When unstrained MgSiO3 (Pbca) is measured, the highest zone-centre phonon is 1152 cm⁻¹ (60 K, polarised infrared reflectance). Calculations on orthoenstatite magnesium metasilicate (applied [010]–[001] shear of +1.5%) with r²SCAN (remark: without LO-TO splitting) yield an ω_max(Γ) of 1151 cm-1.